compound	space group	theory	V/N [Å^3/atom]	lab value
KAlH4	P3221	r²SCAN	20.0	KAlH4 (I41/a): volume 15.62 Å³/atom (diffraction)
CsMnAu4Zn3 intermetallic	Cm	r²SCAN	21.9	-
CaAu2O3 (calcium gold oxide)	Pccm	r²SCAN	14.3	-
La4Ni3Zn5	Pm	GGA-PBE	20.6	-
CrMoF7	C2/c	r2SCAN+U	15.0	-
FeCo3	Pm-3m	GGA-PBE	11.1	-
ReGa2Sn	P42/mnm	GGA-PBE	20.4	-
Si2O3(OH)2·2H2O	P1	r2SCAN+rVV10	10.8	-
EuMgSc2O5 (europium magnesium scandium oxide)	Cmcm	GGA-PBE	12.1	-
MoO(OH)	R3m	r2SCAN+U	10.5	-
shandite-type Ni3In2Se2	-	GGA-PBE	17.7	-
La4Ti3O12 (lanthanum titanium oxide)	R-3	r²SCAN	12.3	volume 12.33 Å³/atom (diffraction)